Computed values

Formula & Space group & System & Method & Result & expt. \\
\hline
LuZrTc4 & P63mc & - & r²SCAN & enthalpy of formation -0.32 eV/atom & - \\
copper(I) orthovanadate (Cu3VO4) & I-42m & temperature: 900, doping: 19 & a relaxation time of 10 fs in r2SCAN & n-type PF_max (900 K, τ = 10 fs) 15.6 μW/(cm K²); p-type power factor maximised over carrier concentration at 900 K for a 10 fs scattering time 29.9 μW/(cm K²) & - \\
SbAsO4 & I41/amd & - & r²SCAN & enthalpy of formation -1.25 eV/atom & - \\
Sc2PtAu & P4/mmm & - & r²SCAN & bandwidth of hyperbolic dispersion 0.00 eV; chroma 34; color coordinate L* 70; CIELAB red–green component 10; b* (yellowness/blueness) 32; smallest eigenvalue of the plasma frequency tensor 6.41 eV & - \\
SrRh6As4 & P-6m2 & - & r²SCAN & volume 15.8 Å³ per atom & volume = 15.66 Å³/atom (diffraction) \\
Cs3SbTe4 & I-43m & - & r2SCAN+rVV10 & magnetic moment 0.00 μ_B/atom & - \\
CsGeI2Br & Cm & - & r2SCAN+rVV10 & volume 39.6 Å³ per atom & - \\
ScZr2Ru2Cu & P-3m1 & - & GGA-PBE & density 7.90 g/cm3; formation energy ΔEcp relative to the most competing phases 24 meV per atom; energy of cohesion 6.10 eV/atom; DOS at EF 0.52 per eV per atom & - \\
Mg3GeN & Pm-3m & - & GGA-PBEsol & density 3.48 g/cm3; DOS at EF 0.66 per eV per atom & - \\
BaGeN2 & I-42d & - & r²SCAN & mh* along the heaviest direction 1.34 m0; energy separation between the highest and second-highest valence bands at the VBM k-point 0.52 eV; minimum vertical separation between the two lowest conduction bands near the CBM 0.00 eV; smallest energy separation to the next band among states near the valence band maximum 0.00 eV; abs(Ec↑ − Ec↓) 0.00 eV; energy separation between the VBM and the opposite-spin valence band edge 0.00 eV & - \\
Hf2N2Se & Immm & - & r2SCAN+rVV10 & wavenumber of the softest optical phonon 52 cm⁻¹; highest phonon frequency at Γ with the non-analytical term correction 724 cm⁻¹; total width of the hyperbolic bands 347 cm⁻¹ & - \\
Na7(HPO4)2(PO4) & Pmn21 & - & r²SCAN & magnetic moment 0.00 μ_B/atom & - \\